[PET-OMat-S+D3(BJ) (machine-learned potential)] BiTeCl (bismuth tellurium chloride) (space group P6₃mc), +4.5% (0001) biaxial strain, out-of-plane dimension fixed: strain energy E_s = 26.84 meV atom⁻¹, direction-averaged in-plane stress σ_ip (positive for tension) = 2.653 GPa
[MACE-MPA-0 (machine-learned potential)] CaZrNi6Si4 (space group P6/mmm): lowest optical phonon frequency at Γ (imaginary shown as negative) = 69.39 cm-1
[PBEsol] ordered Cd₀.₅Hg₀.₅Se₀.₅Te₀.₅ (space group P3m1): length of lattice vector a = 4.461 Å, c = 7.300 Å, ρ = 6.856 g/cm3, mean nearest-neighbour distance = 2.698 Å, smallest first-neighbour distance of mercury = 2.664 Å, distance from Hg to its farthest first-shell neighbor = 2.781 Å
[LAK] TaN (tantalum(III) nitride) (space group P6₃/mmc): volume per atom = 11.1 A^3/atom; vs experiment: volume = 9.89 Å³/atom (diffraction)
[PBE0@PBE] orthorhombic diruthenium trisilicide, shear strain of +5.4% between the [001] and [100] directions: computed energy gap = 1.70 eV; vs experiment: unstrained Ru2Si3 (orthorhombic, Pbcn): band gap = 1.08 eV (resistivity vs temperature)
[PBEsol] Ba2YTaO6 (space group P4/mmm), -2% uniaxial strain along [110]: m_e* = 0.60 m_e
[WC] TiTaO₄ (space group Cmmm), at the lattice parameters of YTaO₄: net magnetization = 0.16 Bohr magnetons per atom
[LAK] ordered Sc₀.₆₂₅In₀.₂₅Ga₀.₁₂₅N (space group Cm), -0.75% [100] uniaxial strain: hole effective mass (harmonic mean over directions) = 0.870 m_e
[PBEsol] SrPbRu2O6 (space group I-42m), -0.5% biaxial strain in the (110) plane: length of lattice vector a = 5.496 Å, c = 7.894 Å, ρ = 8.259 g/cm3, mean nearest-neighbour distance = 2.083 Å, smallest first-neighbour distance of oxygen = 1.972 Å, distance from O to its farthest first-shell neighbor = 1.990 Å
[MACE-MPA-0 (machine-learned potential)] Y2InGaS6 (space group P-6m2): lowest optical phonon frequency at Γ (imaginary shown as negative) = -136.4 cm-1
[MACE-MPA-0+D3(BJ) (machine-learned potential)] MgGeN₂ (magnesium germanium nitride) (space group R3m), biaxial ε_∥ = -1.6%, (0001) plane (remark: without LO-TO splitting): ω_max(Γ) = 818 cm-1
[LDA] ordered RbTa₀.₅Nb₀.₅O₃ (space group Fm3̄m) (remark: doubtful: it includes the strain energy of another functional's geometry): heat of formation = -2.90 eV per atom
[WC] ordered In₀.₅Ga₀.₅AlSe₃ (space group R3) (remark: doubtful: the gap is so narrow that the bands may be crossed or inverted): computed energy gap = 0.07 eV
[r²SCAN+rVV10] Bi₃SbSe₆, 2D slab (remark: doubtful): E_vac − E_VBM = 5.90 eV
[r²SCAN+rVV10] PTaC2 (space group P3m1) (remark: doubtful: it includes the strain energy of another functional's geometry): heat of formation = 0.35 eV per atom
[PBE+rVV10L] B1 hafnium(III) nitride: volume per atom = 11.6 A^3/atom; vs experiment: volume = 11.53 Å³/atom (diffraction)